Crystal & Symmetry & Case & Theory & Remark & Result & lab value \\
\hline
1T-TaSe2 & - & (0001) biaxial strain, ε = -2.25% & LDA & without LO-TO splitting & top zone-centre optical mode 280 cm-1 & - \\
In4GaP4As & Cm, No. 8 & (001) biaxial strain, ε = +1% & HSE06@PBE & doubtful: the k-mesh, or the interpolation on it, may be too coarse & theoretical Eg 1.16 eV & - \\
β-PbO & Pbcm & started as Pbcm & SevenNet-l3i5 (machine-learned potential) & doubtful: it includes the strain energy of another functional's geometry & formation energy per atom -1.10 eV per atom & formation enthalpy = -52.07 kcal/mol (yellow, orthorhombic, 298 K) \\
Mn2P2S3Se3 & R3, No. 146 & (0001) biaxial strain, ε = +3% & vdW-DF-cx & - & theoretical Eg 1.02 eV & - \\
SmMn2BSi & Cmcm, No. 63 & - & PBE & - & formation energy per atom -0.34 eV per atom & - \\
LaYSc2O6 & Cm & +1.5% uniaxial strain along [100] & r²SCAN & - & effective mass of electrons 1.42 m0 & - \\
BiSbTe3 & - & 2D form & HSE06@PBE & - & electron affinity χ 4.26 eV & - \\
W2SSe3 & - & sheet, +3% uniaxial strain in its plane, at right angles to a shortest lattice vector, other dimensions held & PW91 & - & effective mass of electrons 0.31 m0 & - \\
Sc4HfZrO10 & Amm2, No. 38 & (001) biaxial strain, ε = -1% & MACE-MPA-0+D3(BJ) (machine-learned potential) & - & mean atomic volume 13.5 Å^3/atom & - \\
BaB2ZrO6 & R-3, No. 148 & - & r²SCAN & - & mean atomic volume 13.2 Å^3/atom & BaB2ZrO6 (R3c): volume = 13.07 Å³/atom (diffraction) \\
TiMoN2 & P3m1, No. 156 & - & PET-MAD-S 1.6 (machine-learned potential) & - & mean atomic volume 9.9 Å^3/atom & - \\
Au2Ag3In3 & Pmm2, No. 25 & -3% uniaxial deformation along [100] & PBEsol & - & density of states N(E) averaged over approximately EF ± 0.2 eV 0.278 states/eV per atom; σ_uniaxial (tensile > 0) -1.536 GPa & - \\
Ga7PAs6 & R3m & -1.2% biaxial strain in the (0001) plane & PBE & - & mean atomic volume 22.9 Å^3/atom & - \\
MgZnGeO4 & Imma, No. 74 & under uniaxial strain of +2% in the [100] direction, other dimensions fixed & PBEsol & - & mean nearest-neighbour (NN) spacing 1.948 Å; shortest O–neighbor distance in the first coordination shell 1.872 Å; longest center-to-vertex distance in the O coordination polyhedron 2.159 Å & - \\
B2 CoFe & Pm-3m & at 6 GPa & PBEsol & - & mean atomic volume 10.8 Å^3/atom & CoFe (Pm-3m) at ambient pressure: volume = 11.66 Å³/atom (diffraction) \\
MoCr3O8 & P2/m, No. 10 & - & LAK & doubtful: it includes the strain energy of another functional's geometry & formation energy per atom -2.25 eV per atom & - \\
NbSTe & P-3m1, No. 164 & P3m1 chemical order, 25% hetero-pairs & PBE+D3(BJ) & - & mean atomic volume 21.9 Å^3/atom & - \\
Cr2OsO6 & P42/mnm, No. 136 & - & PBE+U & - & highest spin moment of any atom 2.890 μB & - \\
MnFeAlAs & P21, No. 4 & - & PBE & - & net spin moment 0.77 Bohr magnetons per atom & - \\
3R-WS2 & R3m, No. 160 & shear strain of +1.2% between the [1-100] and [0001] directions & LDA & - & E_strain 0.211 meV atom⁻¹; shearing stress (τ) 0.328 GPa & - \\
HfZr2TiO8 & I-42m & -3% uniaxial strain along [100] & PBEsol & - & effective mass of electrons 3.09 m0 & - \\
HfSiC2 & P3m1, No. 156 & - & LDA & - & effective mass of electrons 0.59 m0 & - \\
Cd2PI & P3m1, No. 156 & - & PBEsol & - & formation energy per atom -0.25 eV per atom & - \\
Pt3Se4Te2 & P3m1 & - & LAK & - & density of states N(E) averaged over approximately EF ± 0.2 eV 0.242 states/eV per atom & - \\